Formula  Space group  Functional  Remark  net magnetization [μ_B/atom]  observed
Be₈Co₁₇Nb₄Si₁₁  R3m, no. 160  r2SCAN  -  0.0  -
Er₂NiSb₂  P4/nmm, no. 129  r2SCAN  4f moments left out  0.0  -
Br₅Fe₃O₂  Cmcm, no. 63  r²SCAN+U+rVV10  -  0.0  -
Cl₆Cs₂MgNi  P3̄m1, no. 164  r²SCAN+rVV10  -  0.0  -
CdNa₂O₂  Pccn, no. 56  r2SCAN  -  0.0  -
MnO₂Sr  R3̄m, no. 166  r²SCAN+U  -  0.0  -
BrCl₄N  R3m, no. 160  optB86b-vdW  -  0.0  -
CsSnCl₃ (cesium tin trichloride)  R3c, no. 161  r²SCAN+rVV10  -  0.0  -
BaCl₆Hf  P4₂/m, no. 84  r²SCAN+rVV10  -  0.0  -
InThNSe2  P21/m  r2SCAN  -  0.0  -
AuBNa₂O₄  P4₂/m, no. 84  r2SCAN  -  0.0  -
LiScS2  C2  r2SCAN  -  0.0  -
RbOH (rubidium hydroxide)  Cmcm, no. 63  r2SCAN  -  0.0  -
BiIO₃Ra₂  P2₁, no. 4  r²SCAN+rVV10  -  0.0  -
B₄CrY  Cmmm, no. 65  r2SCAN  -  0.0  -
F₆ISn₂Y  R3̄m, no. 166  HSE06  -  0.0  -
rhombohedral bismuth(III) selenide  R3̄m, no. 166  HSE06+D3  -  0.0  -
CdMn₆O₈  Fm3̄m, no. 225  r2SCAN  -  0.6  -
SrCa2F6  P-3m1  r²SCAN+rVV10  -  0.0  -
ScV2Al4  I4/mmm  r2SCAN  -  0.0  -
Ba₃O₄Si₂Te₃  R3m, no. 160  HSEsol  -  0.0  -
ZnTe (zinc telluride)  P4̄3n, no. 218  PBE  -  0.0  -
Cl₆CuFe  P1̄, no. 2  r²SCAN+U+rVV10  the magnetic order is undecided  0.4  -
AuBiLaSb  P4/nmm, no. 129  r2SCAN  -  0.0  -
PSU  I4mm, no. 107  r2SCAN  the magnetic order is undecided  0.9  PSU (P4/nmm): saturation moment per atom 0.3433 μB (single crystal, 20 K, vibrating-sample magnetometry)
BeOs₂Ta  Fm3̄m, no. 225  r2SCAN  -  0.0  -
B₂HNb₂Ru  P4/mbm, no. 127  r2SCAN  -  0.0  -
CuIO₆Sr  R3, no. 146  r²SCAN+rVV10  the magnetic order is undecided  0.0  -
Br₄InY  I4₁/a, no. 88  optB86b-vdW  -  0.0  -
ReNF3  I-4  r²SCAN+rVV10  -  0.0  -
Mo₂NaO₄  P1̄, no. 2  r²SCAN+rVV10  -  0.0  -
As₂Na₅Rb  R3̄m, no. 166  r²SCAN+rVV10  -  0.0  -